crystal	symmetry	case	lab value	method	remark	result
AlN	P-6m2	-	AlN (P63mc): volume 10.43 Å³/atom (diffraction)	PBE	-	cell volume per atom 9.0 Å³/atom
orthorhombic SnSi2O6	#21	-	-	PBEsol	-	cell volume per atom 16.3 Å³/atom
berlinite AlPO4	P3221	-	-	r2SCAN+rVV10	-	calculated minimum vertical band gap 6.221 eV
orthorhombic FeNiB	#69	-0.5% biaxial strain in the (100) plane	-	MACE-MPA-0 (machine-learned potential)	-	strain energy per atom 0.654 meV atom⁻¹; avg. in-plane stress (+ = tension) -2.373 GPa
antiperovskite Gd3AlC	-	+1% biaxial strain in the (001) plane, other dimensions held	-	revPBE	-	maximum local spin moment 7.212 Bohr magnetons
tetragonal YSiGeNbSe8	#119	-	-	LDA	-	frequency of the lowest Γ-point optical mode (negative values denote imaginary frequencies) -52.87 cm⁻¹
Fe2Ni2N	P4/mmm	-2.4% biaxial strain in the (001) plane	-	PBE	-	net magnetic moment μ 1.26 μ_B/atom
orthorhombic BaSnHf2O6	#25	+0.8% biaxial strain in the (001) plane	-	GLLB-SC	-	electron effective mass 0.85 mₑ
monoclinic NaMnMo2O8	#15	-	-	PBE+U	-	heat of formation -2.07 eV per atom
orthorhombic Sc3GaAl2N6	#38	+2.4% biaxial strain in the (100) plane	-	r2SCAN	-	first-shell Sc bond distance (max.) 2.268 angstrom; out-of-plane strain ε_⊥ for the (100) orientation -1.716 %
monoclinic Ag3Cu3Al2	#6	on the lattice of Ag3Cu3Sn2	-	r2SCAN	-	DOS within ~0.2 eV of E_F 0.322 states/eV per atom
HfZrSn2O8	Cmm2	-	-	LDA	-	electron effective mass 0.43 mₑ
monoclinic LaPb2TaO6	#12	-1.5% biaxial strain in the (001) plane	-	PBE	-	hole conductivity effective mass (directional harmonic mean) 0.843 mₑ
Pb3HgTaP4	P-43m	at 8 GPa	-	PBEsol	-	DOS within ~0.2 eV of E_F 0.430 states/eV per atom
monoclinic WNb3	#10	-	-	PBEsol	without LO-TO splitting	top zone-centre optical mode 240 cm⁻¹
WSeTe	-	isolated sheet	-	HSE06	-	calculated band gap 1.85 eV